1. PbI2 (space group Pnma): DFT-HSE06 computed direct band gap 3.222 eV; vs lab value: PbI2 (P-3m1): band gap 2.52 eV (bulk crystal)
2. B2NP (space group P-4m2), (001) in-plane biaxial strain of +2.4%: DFT (LDA) computed direct band gap 0.388 eV
3. AlN (aluminum nitride) (space group P4_2/mnm), (110) in-plane biaxial strain of +2%, no out-of-plane cell relaxation: B3PW91 computed direct band gap 5.297 eV; vs lab value: AlN (F-43m): smallest direct gap 5.93 eV (film, spectroscopic ellipsometry)
4. thortveitite (Sc2Si2O7), (001) in-plane biaxial strain of -1.2%: DFT-PBEsol computed direct band gap 4.612 eV
5. Zn6PbS6Se (space group R3m), with the lattice vectors of Zn6HgS6Se: r2SCAN+rVV10 computed direct band gap 1.363 eV
6. IrAlS (iridium aluminum sulfide) (space group Pmn2_1): DD-PBE0 computed direct band gap 1.244 eV
7. CaMgTe2 (space group R-3m), -2.4% biaxial strain in the (0001) plane: ωB97X computed direct band gap 7.585 eV
8. TlRbSe (thallium rubidium selenide) (space group F-43m): PBEsol+D3(BJ) computed direct band gap 1.564 eV
9. B3As2Sb (space group Imm2), +3% uniaxial strain along [010]: TM computed direct band gap 0.941 eV
10. Ba3GeSn2O9 (space group P-3m1): DFT-HSE06 computed direct band gap 2.346 eV
11. InGaZnO4 (indium gallium zinc oxide) (space group R3m), +3% shear deformation between [0001] and [11-20]: evGW0@PBEsol computed direct band gap 3.166 eV; vs lab value: unstrained InGaZnO4 (R-3m): band gap 3.5 eV (single crystal)
12. BaZnOSe (space group P3m1), with the lattice vectors of BaZnOTe: DFT-HSE06 computed direct band gap 2.476 eV